First-principles data

DFT (PBEsol) predicts that RbNaO8I2 in R-3m has a minimum optical phonon frequency ω_min at the Γ point (imaginary modes negative) of 33.87 cm-1, an average high-frequency dielectric constant of 2.780, a direction-averaged n(0) of 1.667 and an optical anisotropy Δn (n_e − n_o) of -0.054.
DFT (PBEsol) gives Hf2N4NbZr in P-6m2 a DOS within ~0.2 eV of E_F of 0.382 states/eV per atom.
DFT (PBE) gives AuNiPdZn in F-43m an average volume per atom of 14.3 A^3/atom.
SevenNet-0 (machine-learned potential) gives ZnSiO3 in Ibam (remark: doubtful) an average volume per atom of 14.4 A^3/atom. Experiment gives ZnSiO3 (C2/c) a volume of 11.05 Å³/atom (diffraction).
DFT (r2SCAN) predicts that Ir4GeSi in R-3m (remark: doubtful: it includes the strain energy of another functional's geometry) has a formation energy from the elements of -0.29 eV/atom.
DFT (PBEsol) predicts that O4WZn in P2/c (+1.5% uniaxial strain along [100]) has an average volume per atom of 11.0 A^3/atom. When unstrained O4WZn (P2/c) is measured, the volume is 11.07 Å³/atom (293 K, diffraction).
DFT (r2SCAN) predicts that Ge2MgN4Sn in Cm (at 5 GPa) has an average volume per atom of 12.9 A^3/atom.
PBE+D3 gives ordered In0.5Ga0.5S in P-6m2 (-1.5% uniaxial strain along [0001]) an energy relative to the unstrained structure of 0.720 meV per atom and a uniaxial stress σ (positive in tension) of -0.661 GPa.
PET-OMat-S (machine-learned potential) predicts that N8Si3Zr3 in Pm has a minimum optical phonon frequency ω_min at the Γ point (imaginary modes negative) of -86.61 cm-1.
DFT (LDA) gives a 2D sheet of ordered In0.375Ga0.625Se (+1% biaxial strain in its plane) an electron effective mass m* of 0.15 m0.
DFT (PBE) gives InGaAs2 in P3m1 (on the lattice of InGaSb2) an average nearest-neighbor distance of 2.735 Å and an avg. NN distance at the As site (4 neighbors) of 2.786 Å.
DFT (PBE) gives InCuGa2O4 in P-6m2 (remark: without LO-TO splitting) a highest-frequency Γ mode without LO–TO splitting of 681 cm-1.
DFT (PBEsol) gives ordered Sn0.25Si0.25Ge0.5 in R3m (-1% biaxial strain in the (10-10) plane) a DOS within ~0.2 eV of E_F of 0.052 states/eV per atom, an energy relative to the unstrained structure of 2.193 meV per atom and a half-trace of the in-plane stress tensor (compression negative) of -1.366 GPa.
DFT (PBE) predicts that ordered Ge0.5Si2.5C in Pmm2 (+0.5% biaxial strain in the (001) plane) has a d_max from Si to its first coordination shell of 2.318 Å and a strain along the (001) plane normal of -0.416 %.
MACE-MPA-0 (machine-learned potential) gives Au3Cu3Sn2 in P-6m2 a stiffness matrix element C44 of 28.35 GPa.
DFT (PBE) gives ordered Ga0.5Al0.5P in Pmn21 a polycrystalline shear wave velocity of 3.940 km/s and an elastic-constant Debye temperature T_D of 472.6 K.